At the PBEsol level, monoclinic TaZrTi2Si4 in Pm shows an a of 5.060 Å, a cell length b of 3.687 Å, a c of 6.548 Å, a theoretical density of 6.528 g/cm3, a mean nearest-neighbour (NN) spacing of 2.500 Å and a mean nearest-neighbour (NN) distance of tantalum for a coordination number of 7 of 2.688 Å.
At the PBE level, the (001) surface of AgP2 in P21/c (10.9 Å film) shows a valence band maximum below the vacuum level of 5.10 eV.
At the r2SCAN level, the point defect C_N (next to 1 Ge and 3 Si) in orthorhombic GeSi2N4 in Imma (1 in 16) shows a total magnetic moment per cell of 0.999 μB and a maximum atom-resolved spin moment of 0.313 μB.
According to PBE+D3(BJ), the (110) facet of cubic AuLiGa in F-43m (14.9 Å film) has a calculated band-gap energy of 0.00 eV.
According to PET-MAD-S 1.6 (machine-learned potential), the point defect F_i⁰ in orthorhombic Cd3BeS2Se2 in Cmm2 (32-atom cell, from the pure elements) has a defect formation enthalpy ΔH_f of -2.74 eV.
At the LDA level, a 2D sheet of monoclinic Ga3Te2Se in C2/m (1 layer) shows a cleavage energy E_cl of 0.17 J/m2.
According to LAK, the point defect Vac_Cl⁰ in rhombohedral La2CCl in R-3m (28-atom cell, from the pure elements) (remark: doubtful: it includes the strain energy of another functional's geometry) has a defect formation enthalpy ΔH_f of 4.70 eV.
According to r2SCAN, the point defect N_i⁰ in alpha-Si3N4 (28-atom cell) has a calculated max. energy gap near E_F of 2.571 eV and a calculated energy gap between occupied and unoccupied states of 1.104 eV. Experimentally, undoped Si3N4 (P31c) has an optical gap of 5.6 eV (powder, diffuse reflectance edge).
At the HSE06@PBE level, the point defect Mo_S⁰ in a sheet of MoS2 (36-atom cell) shows a calculated energy gap between occupied and unoccupied states of 1.456 eV, a total magnetic moment per cell of 2 μB and a maximum atom-resolved spin moment of 1.656 μB.
At the LDA level, the (0001) surface of hcp Ag in P63/mmc (9.5 Å film) (remark: doubtful: it includes the strain energy of another functional's geometry) shows a surface formation energy of 1.14 J/m2. When Ag (Fm-3m) is measured, the mean surface energy is 1.13 J/m² (solid-vapor interface).
At the r²SCAN+rVV10 level, 6R-TaS2 in R3m shows an electronic DOS in a window of about ±0.4 eV centered on the Fermi energy of 0.510 states/eV per atom.
At the MACE-MPA-0 (machine-learned potential) level, Pt2GeSi in Pmn21 shows a formation energy of -0.59 eV per atom.
At the PBE level, the (001) surface of Al4GeO8 in C2/m (22.8 Å film) shows a surface formation energy of 1.40 J/m2.
According to LDA, the point defect Pb_Ga in monoclinic K2NaGaAs2 in C2/c (1 in 4) has a calculated energy gap between occupied and unoccupied states of 0.000 eV.
According to r2SCAN, Ga substituting for Si (site 6 of 7) in Ge5Si7 in P3m1 (1 in 21) (remark: doubtful) has a total magnetic moment per cell of 0.294 μB and a maximum atom-resolved spin moment of 0.015 μB.
According to PBE, the (0001) facet of hcp Mg (15.4 Å film) (remark: doubtful: it includes the strain energy of another functional's geometry) has a surface formation energy of 0.51 J/m2. As measured, Mg (P63/mmc) has a mean surface energy of 0.79 J/m².
According to r2SCAN, the (110) facet of CsCl-type CoFe (7.9 Å film) (remark: doubtful: it includes the strain energy of another functional's geometry) has a surface formation energy of 2.68 J/m2.
At the HSE03 level, the (010) facet of orthorhombic InGa2As3 in Imm2 (6.2 Å film) shows an electron affinity χ of 4.76 eV.
According to PBEsol, the point defect Vac_Al⁰ in orthorhombic CuIrAl in Pmmm (24-atom cell, from the pure elements) has a defect formation enthalpy ΔH_f of 3.54 eV.
At the LDA level, the point defect Ga_In⁰ in orthorhombic InGaAlAs3 in Imm2 (30-atom cell) shows a calculated energy gap between occupied and unoccupied states of 0.090 eV.
At the r2SCAN level, trigonal Ta2NbC3 in P-3m1 shows an electronic DOS in a window of about ±0.4 eV centered on the Fermi energy of 0.322 states/eV per atom.
According to PBEsol, Sb substituting for Te in HgCdSeTe in Pmm2 (12.5% Sb) has a calculated energy gap between occupied and unoccupied states of 0.000 eV.
According to HSE06@PBE, a 2D sheet of trigonal Sn2GeSe6 in P-31m (2 layers) has a calculated minimum direct band gap of 1.294 eV.
At the rev-vdW-DF2 level, a sheet of Ge2PBr in Pmn21 (2 layers) shows a mean nearest-neighbour (NN) spacing of 2.500 Å, a z_max − z_min of the atomic positions of 19.60 Å and a mean interlayer distance of 11.01 Å.
At the PBE level, a (110) thin film of FeRh (about 11 Å thick, with Mg for the outermost Fe) shows a magnetic moment of 1.35 μ_B/atom.
At the PBE level, the point defect C_N (next to 3 Si) in rhombohedral ordered Ge1.5Si1.5N4 in R3 (1 in 16) shows a total magnetic moment per cell of 1 μB and a maximum atom-resolved spin moment of 0.218 μB.
According to r²SCAN+D3(BJ), a 2D sheet of arsenolamprite (As) (1 layer) has an electron affinity χ of 3.85 eV.
At the PBE level, the (11-20) facet of rhombohedral InGaNAs in R3m (3.7 Å film) (remark: doubtful: the cell's symmetry or starting geometry may have kept it from a lower structure) shows an electron affinity χ of 3.96 eV.
At the PBE level, the (010) surface of KCdCl3 in Pnma (6.1 Å film) shows an electron affinity χ of 3.65 eV.
At the PBE+D3(BJ) level, cubic ordered Cd0.25Hg0.75Te in P-43m (remark: doubtful) shows a shear modulus (VRH average) of 7.07 GPa, a Hill-averaged Young's modulus of 20.24 GPa, a S-wave velocity of the polycrystalline material of 0.974 km s⁻¹ and a Θ_D (elastic) of 101.7 K.
According to rev-vdW-DF2, a 2D sheet of trigonal PtSSe in P3m1 (2 layers) (remark: doubtful) has a valence band maximum below the vacuum level of 4.93 eV.
According to r2SCAN, the point defect Te_Zn⁰ in ZnTe (32-atom cell, Te-rich) has a defect formation enthalpy ΔH_f of 1.88 eV.